Calculated properties

crystal, space group, case, lab value, theory, remark, result
Sr3MgIn2(110) surface, No. 123, 5.7 Å slab, -, N12, -, mean density of states in a window of roughly ±0.2 eV centred on EF 1.050 states/eV per atom
SnPt2S2Se4, No. 12, "neutral Pt(S) center, vs. pure elements, 27 atoms/cell", -, rVV10, -, formation energy 1.28 eV
SrLa3Al8, No. 8, -, -, r2SCAN, -, mean density of states in a window of roughly ±0.4 eV centred on EF 0.516 states/eV per atom
ordered W1.5Mo0.5Cr(110) surface, No. 123, 6.5 Å slab, -, PBEsol, -, mean density of states in a window of roughly ±0.2 eV centred on EF 0.962 states/eV per atom
Ti3Mo3PtAl, R3, "Cd substituting for Al, 1 in 4", -, PET-OMAD-S (machine-learned potential), -, substitution energy 1.74 eV
ditungsten nitride (W2N), No. 194, "neutral V(N) center, 24-atom supercell, W-rich conditions", -, r2SCAN, -, formation energy 2.73 eV
Zr3VIn2C2(11-20) surface, No. 156, 8.1 Å slab, -, r²SCAN+D3(BJ)-ATM, -, mean density of states in a window of roughly ±0.2 eV centred on EF 0.612 states/eV per atom
Mo3Cr(110) surface, No. 123, 6.5 Å slab, -, HISS, doubtful: it includes the strain energy of another functional's geometry, surface energy σ 3.64 J/m^2
Ca3MgO4, P4/mmm, "N substituting for O (next to 6 Ca), 1 in 16", -, HLE17, -, total spin moment per cell 1 μB; largest single-site spin moment (m_max) 0.640 μB
InGa3P3Sb, Cm, -, -, PET-OMAD-S (machine-learned potential), -, cell volume per atom 23.4 A^3/atom
CaRh2B2, No. 70, -, volume = 14.29 Å³/atom (diffraction), MACE-MPA-0 (machine-learned potential), -, cell volume per atom 14.8 A^3/atom
Ru3Rh2Co7, No. 156, "Pt(Rh) center (site 2 of 2), doped with 12.5% platinum", -, r2SCAN, -, mean density of states in a window of roughly ±0.4 eV centred on EF 0.953 states/eV per atom; spin polarization around the Fermi energy -28.44 %; total spin moment per cell 57.79 μB; largest single-site spin moment (m_max) 2.053 μB
hexagonal copper(I) phosphide, -, -, -, PBEsol, -, mean density of states in a window of roughly ±0.4 eV centred on EF 0.163 states/eV per atom
BaYIn2, No. 123, "neutral Y(In) center, 32-site supercell", -, HSE06, -, mean density of states in a window of roughly ±0.4 eV centred on EF 0.608 states/eV per atom
Ga2Se2Te, No. 109, "Bi(Te) center, substitution level 1/6", -, HISS, -, calculated widest band gap in the vicinity of the Fermi level 1.561 eV; calculated gap between the highest occupied and lowest unoccupied levels 1.561 eV; total spin moment per cell 1 μB; largest single-site spin moment (m_max) 0.372 μB
Sc3BC3, No. 123, "neutral V(Sc) center (6-fold site), vs. pure elements, 28 atoms/cell", -, r2SCAN, -, formation energy 7.54 eV
Ir4Ni5, I4/mmm, "neutral Ni vacancy (next to 6 Ir and 6 Ni), 27-atom cell, Ni-rich", -, r²SCAN+rVV10, -, formation energy 1.64 eV
alpha-Sr2VO4(100) surface, -, 5.7 Å slab, -, r²SCAN+rVV10, -, net magnetic moment μ 0.14 Bohr magnetons per atom
Rb2NaMgF6, No. 225, -, -, PBEsol, -, mean density of states in a window of roughly ±0.4 eV centred on EF 1.438 states/eV per atom
La3RhAl3Ge2, No. 157, "neutral V(La) center, vs. pure elements, 27 atoms/cell", -, LDA, doubtful: it includes the strain energy of another functional's geometry, formation energy 3.71 eV
TbCuGe(11-20) surface, No. 186, 4.2 Å slab, -, PBEsol, -, net magnetic moment μ 1.99 Bohr magnetons per atom
CaLa2HfO6, No. 146, "Bi(Hf) center, substitution level 1/4", -, TASK, -, total spin moment per cell 1 μB; largest single-site spin moment (m_max) 0.188 μB
3R-copper indium oxide, -, "Lu(In) center, substitution level 1/7", -, SCAN+rVV10, doubtful: it includes the strain energy of another functional's geometry, substitution energy -4.80 eV
HfSe2I2, No. 2, -, -, r²SCAN+D3(BJ), -, hole effective mass mh* harmonically averaged over directions 1.072 m_e
Cu11Sb3, No. 6, -, -, SCAN+rVV10, -, mean density of states in a window of roughly ±0.4 eV centred on EF 0.228 states/eV per atom
B20 nickel monosilicide, No. 198, "vanadium atom occupying a Ni lattice site, substitution level 1/16", -, r2SCAN, -, lattice constant a 4.477 angstrom; average bond length at the dopant site (7 nearest neighbors) 2.408 angstrom; atomic volume change ΔΩ/Ω0 0.876 %
Sc4GaC2Bi, No. 187, -, -, r2SCAN, -, mean density of states in a window of roughly ±0.2 eV centred on EF 0.284 states/eV per atom
CsK2CdF5, Immm, "neutral F vacancy (next to 1 Cd), 36-atom cell, from the pure elements", -, r2SCAN, -, formation energy 5.60 eV
Sc5ZrRu6, No. 12, "Ta(Sc) center (site 3 of 3), substitution level 1/10", -, r²SCAN+SOC, doubtful: it includes the strain energy of another functional's geometry, substitution energy -0.75 eV
NdRh2Ge2(100) surface, No. 139, 4.1 Å slab, -, PBEsol+SOC, -, work function Φ 4.16 eV
Li3Hg2In3SeS7, No. 1, -, -, SevenNet-0 (machine-learned potential), -, cell volume per atom 24.7 A^3/atom
Zr3NbO, No. 166, "F(O) center, substitution level 1/7", -, HSE06, -, mean density of states in a window of roughly ±0.4 eV centred on EF 0.564 states/eV per atom